First-principles data

compound; symmetry; method; remark; result; measured
Eu1 K1 O12 P4; P21; r2SCAN; -; "other spins edge below the valence band top 0.04 eV; other spins edge above the conduction band bottom 3.84 eV"; -
Cr1 Mo2 S4 Se2; R3m; r2SCAN+rVV10; -; "electrons per atom (filled shells, Cr 3d) 5.0; band centre from the valence band top (filled shells, Cr 3d) -2.29 eV; electrons per atom (filled shells, Mo 4d) 5.1; band centre from the valence band top (filled shells, Mo 4d) -3.63 eV; electrons per atom (filled shells, Se 4p) 4.3; band centre from the valence band top (filled shells, Se 4p) -3.21 eV"; -
Ni3 Sb4 U3; I-43d; r2SCAN; -; "effective density of valence states at 300 K 3.4e+20 per cm³; distance to the next valence band of its spin 0.01 eV; distance to the valence top of the other spin 0.21 eV"; -
Cs1 Ho1 K2 O8 P2; P-3m1; r2SCAN; -; "elastic constant (C11) 146 GPa; elastic constant (C12) 41.3 GPa; elastic constant (C13) 45.3 GPa; elastic constant (C33) 59.6 GPa; elastic constant (C44) 34.4 GPa; elastic constant (C14) -12.1 GPa"; -
Mn1 Nb1 S4; C2/m; r2SCAN+rVV10; -; "magnetisation 0.38 T; spin polarisation at Fermi level 35 %"; -
Nb1 Zr5; Cmmm; r2SCAN; -; "shear modulus 25.6 GPa; Young's modulus 70.4 GPa; Poisson ratio 0.37; density 6.80 g/cm³; hydrostatic bulk modulus 93.1 GPa; universal anisotropy index 0.53"; -
Cr1 Cs3 F6; C2/m; r2SCAN+U; -; "nearest neighbours (Cr–F) 1.92 Å; nearest neighbours (Cs–F) 2.84 Å"; -
LaRhIrGe2; P4/nmm; r2SCAN; metallic, and in good metals electrons carry most of the heat; "bulk over shear modulus 2.99; longitudinal sound speed 4.60 km/s; transverse sound speed 2.21 km/s; mean sound speed 2.49 km/s; Debye temperature 279 K; minimum lattice thermal conductivity 0.71 W/(m K)"; -
Ba2 Cu1 Pd1 Zn6; Fm-3m; r2SCAN; -; "reflectance (450 nm) 60 %; reflectance (550 nm) 58 %; reflectance (633 nm) 54 %; reflectance (650 nm) 54 %"; -
Cl6 Li2 Mn1 Sn1; R3; r2SCAN+U shifted to the HSE06 gap; -; "refractive index at 589 nm (across c) 1.99; refractive index at 589 nm (along c) 1.98"; -
Ag1 In3 Sc6; P21/m; r2SCAN; -; net moment 0.0 μB per atom; -
Al4 Sc1 W2; I4/mmm; r2SCAN; metallic, and in good metals electrons carry most of the heat; "electronic thermal conductivity by Wiedemann Franz at 300 K 40 W/(m K); bulk over shear modulus 1.55; longitudinal sound speed 6.23 km/s; transverse sound speed 3.67 km/s; mean sound speed 4.06 km/s; Debye temperature 476 K; minimum lattice thermal conductivity 1.2 W/(m K)"; -
Mg2FeNi5B2; P4/mbm; r2SCAN; -; "field gradient Vzz (Mg) -0.48 ×10²¹ V/m²; field gradient's asymmetry (Mg) 0.28; quadrupole coupling size (Mg) 2.32 MHz; highest NQR line (Mg) 0.687 MHz; field gradient Vzz (Fe) 5.55 ×10²¹ V/m²; field gradient's asymmetry (Fe) 0.00"; -
Al1 O6 Ta1 Ti1; P-31c; r2SCAN+SOC; -; "valence spin splitting 0.00 meV; valence spin splitting coefficient α 0.00 eV Å; conduction spin splitting 0.00 meV; conduction spin splitting coefficient α 0.00 eV Å"; -
ordered In0.5Ga0.5N; I-42d; GW (G₀W₀@r2SCAN); -; "calculated least direct gap 1.49 eV; quasiparticle weight at valence top 0.76; quasiparticle weight at conduction bottom 0.80; calculated band gap with spin-orbit coupling 1.49 eV; calculated least direct gap with spin-orbit coupling 1.49 eV"; In0.5Ga0.5N (alloy, wurtzite, P63mc): band gap = 1.75 eV (film, 295 K, optical absorption)
Ga3 Pd4 Sr2 Y1; P-4m2; r2SCAN; metallic, and in good metals electrons carry most of the heat; "bulk over shear modulus 3.80; longitudinal sound speed 3.86 km/s; transverse sound speed 1.70 km/s; mean sound speed 1.92 km/s; Debye temperature 206 K; minimum lattice thermal conductivity 0.52 W/(m K)"; -
Ca2 Cl6 Mg1; C2/m; r2SCAN+rVV10; -; calculated band gap 5.8 eV; -
I1 Li3 Ni3 O8; R-3m; r2SCAN+U; -; "mean Bader basin volume (Li) 3.1 Å³; mean Bader basin volume (Ni) 9.2 Å³; mean Bader basin volume (I) 8.2 Å³; mean Bader basin volume (O) 13.3 Å³"; -
Ge4 Nb1 Ni2 Zr1; P4mm; r2SCAN; -; states at the Fermi level 0.34 per eV per atom; -
ordered Hf0.5Zr0.5AsS; Imm2; r2SCAN; -; "colour CIELAB (L*) 73; colour CIELAB (a*) -2; colour CIELAB (b*) 3; colour CIELAB (C*) 3"; -
Bi2 O16 Te2 W3; C2/c; r2SCAN; -; elastic constant (C46) 20.1 GPa; -
Be1 Na2 Te2; Ibam; r2SCAN+rVV10; -; "hole mass (along c) 1.1 m_e; hole mass (along b) 1.3 m_e; hole mass (along a) 1.6 m_e"; -
Pt2 S4 Sb1; I41/a; r2SCAN; -; elastic constant (C16) 20.3 GPa; -
Ag3 Au1 Sr1; I4mm; r2SCAN; -; "interband ε2 (0.5 eV) 72; interband ε2 (0.75 eV) 51; interband ε2 (1 eV) 22; interband ε2 (1.25 eV) 15; interband ε2 (1.5 eV) 9.9; interband ε2 (2 eV) 13"; -
Br8 In1 Na6; Fm-3m; r2SCAN+rVV10; -; "quadrupole coupling size (In) 0.635 MHz; highest NQR line (In) 0.106 MHz"; -
K2 Pd3 S6 U1; Fmmm; r2SCAN; -; "energy above hull 0.0 meV/atom; cohesive energy 4.23 eV/atom; density 4.72 g/cm³"; -
Ba3 In3 Sn1; C2/m; r2SCAN; -; "states at the Fermi level per eV per atom of its element (Ba 5d) 0.50; states at the Fermi level per eV per atom of its element (In 5s) 0.042; states at the Fermi level per eV per atom of its element (In 5p) 0.52; states at the Fermi level per eV per atom of its element (Sn 5s) 0.019; states at the Fermi level per eV per atom of its element (Sn 5p) 0.28"; -
Ge1 Pd8 Sb2; Immm; r2SCAN; -; resistivity times mean free path along worst axis 24.5 ×10⁻¹⁶ Ω m²; -
ordered Ba0.5Ca1.5Ge; Pmc21; r2SCAN; -; volume 31 Å³ per atom; -
Cl2 O4 Sr3 Zn2; I4/mmm; r2SCAN; -; "nearest neighbours (Zn–O) 2.03 Å; nearest neighbours (Sr–O) 2.58 Å; nearest neighbours (Zn–Cl) 2.71 Å"; -
Ba1 F6 Mn1; R-3m; r2SCAN+U; -; "shear modulus 27.1 GPa; Young's modulus 70.6 GPa; Poisson ratio 0.30; density 4.61 g/cm³; hydrostatic bulk modulus 59.5 GPa; universal anisotropy index 0.63"; density = 4.58 g/cm³ (BaGeF6 type, X-ray density)
C16H18; C2/c; r2SCAN+rVV10; -; "nearest neighbours (C–H) 1.08 Å; nearest neighbours (C–C) 1.39 Å"; -